Simulation summary

According to LDA, orthorhombic Ge3SiO8 [Immm] (-2.4% [100] uniaxial strain) has a volume of 8.6 Å³ per atom.
According to PBEsol, O3-NaCrO2 [R-3m] (remark: not the ground state) has a volume of 10.2 Å³ per atom.
According to PBEsol, monoclinic BaSc2ZrO6 [P21/c] has a volume of 15.1 Å³ per atom.
According to SevenNet-0 (machine-learned potential), trigonal CSnO4 [P-3m1] (under 2 GPa pressure) has a volume of 17.8 Å³ per atom.
Experimentally, unstrained TiO2 (P42/mnm) has a volume of 10.40 Å³/atom (diffraction). At the GFN1-xTB (tight binding) level, rutile TiO2 [P42/mnm] (+2% uniaxial strain along [001]) shows a volume of 9.3 Å³ per atom.
In the lab, unstrained RbAu (Pm-3m) shows a volume of 34.64 Å³/atom (diffraction). At the PBE level, RbAu [Pm-3m] (+0.75% biaxial strain in the (001) plane) shows a volume of 37.3 Å³ per atom.
At the AM05 level, triclinic SiGe [P1] (under 2.5 GPa pressure) shows a volume of 18.7 Å³ per atom.
At the PBE level, tetragonal CaCdO2 [P4/mmm] (biaxially strained by +1.2% in the (001) plane) shows a volume of 14.1 Å³ per atom.
According to r2SCAN+rVV10, CsCl-type MgLi has a volume of 20.0 Å³ per atom.
According to PET-OMat-S (machine-learned potential), trigonal Cd3ZnTe4 [P3m1] has a volume of 34.6 Å³ per atom.
At the MACE-MPA-0 (machine-learned potential) level, trigonal Li2RhAlO4 [P-3m1] shows a volume of 11.3 Å³ per atom.
At the PBEsol level, rhombohedral Hg2SeTe [R3m] shows a volume of 31.8 Å³ per atom.
At the PET-OMat-S (machine-learned potential) level, tetragonal CuGeP2 [I-42d] shows a volume of 19.1 Å³ per atom.
At the MACE-MPA-0 (machine-learned potential) level, tetragonal Fe2IrCu5 [I4/mmm] (under 8 GPa pressure) shows a volume of 12.1 Å³ per atom.
According to r2SCAN, monoclinic Hf3Zr2TiN6 [C2/m] (+3.6% [001] uniaxial strain) has a volume of 11.6 Å³ per atom.
According to PET-OMat-S (machine-learned potential), monoclinic Ti3SiO8 [P2/m] (biaxially strained by -2.4% in the (001) plane) has a volume of 9.8 Å³ per atom.
According to PET-MAD-S 1.6 (machine-learned potential), trigonal YScInN3 [P3m1] has a volume of 12.8 Å³ per atom.
At the PBE level, cubic Ni20Zn2GaB6 [Fm-3m] shows a volume of 9.9 Å³ per atom.
At the rev-vdW-DF2 level, Sc2Ge2Te5 [P-3m1] (+1.5% biaxial strain in the (0001) plane) shows a volume of 29.1 Å³ per atom.
According to PBE, orthorhombic HfTiN2 [Pmmn] (under 4.5 GPa pressure) has a volume of 10.5 Å³ per atom.
At the PBE level, orthorhombic CoSi [Pnma] shows a volume of 11.7 Å³ per atom.
According to PBE, trigonal Fe2Ni3 [P-3m1] (biaxially strained by -3% in the (0001) plane) (remark: doubtful: the run may have ended in a false, metastable or unconverged electronic or spin state) has a volume of 10.6 Å³ per atom.
According to r2SCAN, monoclinic Pt4Si3Ge [Pm] (biaxially strained by +3% in the (001) plane) has a volume of 15.9 Å³ per atom.
According to SevenNet-0 (machine-learned potential), monoclinic CoPdSi2 [P21] (biaxially strained by +1% in the (001) plane) has a volume of 12.7 Å³ per atom.